DFT results

formula, space group, system, functional, remark, result, experiment
Rb4HCl2Br, P2/m, -, PET-OMAD-S+D3(BJ) (machine-learned potential), without LO-TO splitting, highest zone-center phonon frequency 486 cm⁻¹, -
Cd2Zn2Se3Te, C2, -, HSE06, -, formation energy -0.75 eV per atom, -
Zn2Ge2P3As, C2, -, PET-OMAD-S (machine-learned potential), -, shear modulus (Hill average) 44.68 GPa; Young's modulus (Hill average) 112.2 GPa; Poisson's ratio (Hill average) 0.256; longitudinal speed of sound in a polycrystal 5.480 km/s; transverse speed of sound in a polycrystal 3.139 km/s; elastic Debye temperature 380.5 K, -
NaCa2InCl6, R3, -, r²SCAN, -, mean electron effective mass 0.91 electron masses, -
YPdGe2, R-3m, -, WC, -, calculated band gap 0.00 eV, -
Ag3As11, Cm, +1% biaxial strain parallel to (001), MACE-MPA-0 (machine-learned potential), without LO-TO splitting, highest zone-center phonon frequency 237 cm⁻¹, -
MgY2Al7, P-4m2, -, PET-OMat-S (machine-learned potential), -, elastic constant C44 17.14 GPa; Poisson's ratio (Hill average) 0.350; longitudinal speed of sound in a polycrystal 5.389 km/s; transverse speed of sound in a polycrystal 2.588 km/s; elastic Debye temperature 316.2 K, -
MnSi4, Im-3m, constrained to the MnGe4 lattice, PBEsol+SOC, -, calculated band gap 0.00 eV, -
Ga3NP2, C222, -, PET-OMAD-S+D3(BJ) (machine-learned potential), -, mean lattice thermal conductivity at 300 K 48.06 W/(m K); mean lattice thermal conductivity at 300 K with a single isotope of each element 50.00 W/(m K), -
Al2CO (aluminum monoxycarbide), I-42d, +1% strain applied along the [100] axis, PET-OMAD-S (machine-learned potential), -, volume 11.2 Å³ per atom, -
Gd3AlC, Pm-3m, -1.2% biaxial strain in the (001) plane, SevenNet-0 (machine-learned potential), without LO-TO splitting, highest zone-center phonon frequency 419 cm⁻¹, -
Cd2SnSiP4, I-4, -1.2% biaxial strain parallel to (110), HSE06, -, calculated band gap 2.05 eV, -
ScCu2In3, P6/mmm, -, MS-B86bl, -, volume 19.9 Å³ per atom, -
Ga4InAl2N7, R3m, -, PBEsol, -, bulk modulus 231 GPa, -
NbFe4Au, F-43m, -, HSE06, -, lowest optical phonon at the zone centre (negative if imaginary) 112.1 cm⁻¹, -
HfCo3Al2, P4/mmm, -, HSE06, -, volume 12.5 Å³ per atom, -
ScGe2SbSe5, Cm, -, PBEsol, -, volume 24.1 Å³ per atom, -
AgAlS2 (silver aluminum sulfide), P6_3/mmc, -, r²SCAN, -, volume 19.7 Å³ per atom, AgAlS2 (P3m1): volume = 18.14 Å³/atom (diffraction)
VIrCo, P6_3/mmc, -1.5% biaxial strain parallel to (0001), MS2, -, density of states within about 0.2 eV of the Fermi level 0.669 states/eV per atom, -
3R-molybdenum diselenide, -, +1.5% strain applied along the [1-100] axis, PET-MAD-S 1.6+D3(BJ) (machine-learned potential), -, lowest optical phonon at the zone centre (negative if imaginary) 157.2 cm⁻¹, -
Sc6AlN7, R-3, -, EV93, -, mean electronic relative permittivity 10.16; long-wavelength refractive index (mean over directions) 3.188, -
RhSn2, I4/mcm, +1% biaxial strain parallel to (110), r²SCAN, -, lowest optical phonon at the zone centre (negative if imaginary) 89.17 cm⁻¹, -
BaNi2Si, Pmmn, -, vdW-DF-cx, -, density of states within about 0.2 eV of the Fermi level 0.491 states/eV per atom, -
Sc2RuIr, P4/mmm, -, OFR2, -, formation energy -0.82 eV per atom, -